BaSi2 [P6/mmm]; GGA-PBE; K0: 48 GPa; vs experiment: BaSi2 (Pnma): bulk modulus = 27.94 GPa (powder, high-pressure X-ray diffraction)
GeSi7 [Pmm2]; GGA-PBEsol; K0: 91 GPa
Ca2ScTaO6 [Pmm2, no. 25]; GGA-PBE; K0: 106 GPa
zinc-blende SiGe; GGA-PBEsol; K0: 81 GPa
BP [R-3m, no. 166]; LDA; K0: 173 GPa; vs experiment: BP (zincblende, F-43m): bulk modulus = 170 GPa
MgCr2Te4 [Fd-3m, no. 227], at 5 GPa; GGA-PBE; K0: 71 GPa
MgZn2S2Se [P3m1, no. 156]; SevenNet-0 (machine-learned potential); K0: 60 GPa
Ta2NbP3 [P-6m2]; PET-OMAD-S (machine-learned potential); K0: 190 GPa
Cs [Im-3m]; r²SCAN; K0: 2 GPa; vs experiment: bulk modulus = 2.1 GPa (corrected to 0 K and for zero-point phonon effects)
Ba3Si [P63/mcm]; PBE+D3(BJ); K0: 8 GPa
Fe3Co4Pd5 [Pmmm, no. 47]; MACE-MPA-0 (machine-learned potential); K0: 172 GPa
Heusler LiAg2Sn [Fm-3m]; PET-OMat-S (machine-learned potential); K0: 59 GPa